Simulation summary

1. Se4SnV [C2/m, monoclinic], 2D sheet, layer count 1: r2SCAN near-Fermi-level density of states (DOS, window half-width ≈ 0.2 eV) 0.389 states/eV per atom, maximum site-projected spin moment 1.360 μ_B
2. Ba2O6SnTi [Fm-3m, cubic]: LDA formation energy from the elements -3.24 eV atom⁻¹
3. PdMg3 [Pm-3m], (111) surface, 4.8 Å film: PBE (remark: doubtful) near-Fermi-level density of states (DOS, window half-width ≈ 0.2 eV) 0.558 states/eV per atom
4. As4HfMo(010) surface [Cm, monoclinic], 6.7 Å thick film: PBEsol surface energy per unit area 1.64 J/m2
5. AlGaO3 [R3c, rhombohedral], Ge atom occupying a Ga lattice site, 1 in every 8 substituted: PBE+D3 net μ_spin per cell 0.926 μ_B, maximum site-projected spin moment 0.234 μ_B
6. normal spinel zinc orthostannate: HSE06@PBE computed energy gap 2.28 eV
7. Ru2Si(001) surface [Pnma, orthorhombic], 14.8 Å thick film: PBEsol average nearest-neighbor distance 2.422 Å, film thickness (nucleus to nucleus) 13.28 Å, minimum interatomic distance 2.330 Å
8. calcium bromide chloride(110) surface [P2/m, monoclinic], 10.6 Å thick film: r2SCAN average nearest-neighbor distance 2.753 Å, film thickness (nucleus to nucleus) 9.269 Å, minimum interatomic distance 2.652 Å
9. ordered TaAs0.5P0.5 [Amm2, orthorhombic]: PBEsol V/N 16.2 Å³ per atom
10. V2CrTa3C6 [P-6]: LDA near-Fermi-level density of states (DOS, window half-width ≈ 0.4 eV) 0.507 states/eV per atom, formation energy referenced to the P-6 phases of VTaC2 and CrTaC2 -17.21 meV per atom
11. 2H-niobium diselenide, 2D sheet, layer count 1: r2SCAN+D3(BJ) near-Fermi-level density of states (DOS, window half-width ≈ 0.2 eV) 0.918 states/eV per atom
12. Y2GaInN4 [R-3m], (11-20) surface, 8.4 Å film: PET-OMat-S (machine-learned potential) surface energy per unit area 1.59 J/m2
13. ordered PtGe0.25Si0.75 [Pm, monoclinic]: r2SCAN formation energy from the elements -0.63 eV atom⁻¹
14. VMn [Pm-3m], (110) surface, 9.9 Å film: PBE (remark: doubtful) near-Fermi-level density of states (DOS, window half-width ≈ 0.2 eV) 0.849 states/eV per atom
15. ZnSiPAs [R3m], (11-20) surface, 3.8 Å film: LDA surface energy per unit area 0.70 J/m2
16. InLi4Na2Sb(10-10) surface [R-3m, rhombohedral], 4.2 Å thick film: PBE near-Fermi-level density of states (DOS, window half-width ≈ 0.2 eV) 0.272 states/eV per atom
17. tetragonal PWO: GW (G0W0@PBEsol) computed energy gap 4.70 eV [experiment: band gap 3.9 eV (scheelite)]
18. LiBO2 [P21/c], (010) surface, 4.4 Å film: r2SCAN surface energy per unit area 1.09 J/m2
19. fluorite cadmium(II) fluoride [Fm-3m, cubic]: vdW-DF hole effective mass (harmonic mean over directions) 2.801 m0
20. ordered AlP0.5As0.5 [P3m1, trigonal], neutral As on the P site, 36-atom simulation cell, +1.2% equibiaxial strain parallel to (0001): HSE06 (remark: doubtful) computed largest energy gap near the Fermi level 2.520 eV
21. Au2Pb [Fd-3m], Sb substituting for Pb, 1 in 8: PBEsol (remark: doubtful) substitutional energy 0.09 eV
22. Ga4SbAs3 [P-43m], neutral Sb vacancy, 32-atom cell: PBE (remark: doubtful) net μ_spin per cell 0.321 μ_B, maximum site-projected spin moment 0.021 μ_B
23. CoSi3Th [I4mm, tetragonal]: optB86b-vdW near-Fermi-level density of states (DOS, window half-width ≈ 0.2 eV) 0.344 states/eV per atom
24. C2HfNb(110) surface [P4/mmm, tetragonal], 4.6 Å thick film: PBE near-Fermi-level density of states (DOS, window half-width ≈ 0.2 eV) 0.324 states/eV per atom
25. nickel monosilicide(001) surface [Pmmn, orthorhombic], 18.7 Å thick film: PBE (remark: doubtful: it includes the strain energy of another functional's geometry) surface energy per unit area 1.84 J/m2
26. GeHf2O6Sn, 2D sheet: PBE0@PBE (remark: doubtful) IP 6.99 eV
27. ordered Hf0.5Ti1.5N(010) surface [Amm2, orthorhombic], 3.5 Å thick film: PBE near-Fermi-level density of states (DOS, window half-width ≈ 0.2 eV) 0.818 states/eV per atom
28. ordered Mg0.75Cd0.25F2 [Cmmm, orthorhombic]: PBEsol V/N 12.0 Å³ per atom
29. ordered Sn0.5Ge0.5 [R3m, rhombohedral]: PET-OMat-S (machine-learned potential) formation energy from the elements 0.09 eV atom⁻¹
30. L12 Fe3Pt [Pm-3m, cubic]: PET-OMat-S (machine-learned potential) V/N 13.1 Å³ per atom [experiment: volume 12.97 Å³/atom (diffraction)]
31. GaAlP2 [P3m1], neutral H interstitial, 36-atom cell, from the pure elements: WC (remark: doubtful: it includes the strain energy of another functional's geometry) E_f 1.96 eV
32. Pd3PtTe4(10-10) surface [P-3m1, trigonal], 3.6 Å thick film: PBEsol surface energy per unit area 0.45 J/m2